Simulation summary

formula; symmetry; case; theory; result; measured
Al2 Ni1; Fm-3m, #225; cell parameters taken from PdAl2; HSEsol; net moment 0.00 μB per atom; -
AuSn; R-3m; -; PBEsol; volume 22.3 Å³ per atom; AuSn (P63/mmc): volume 22.35 Å³/atom (diffraction)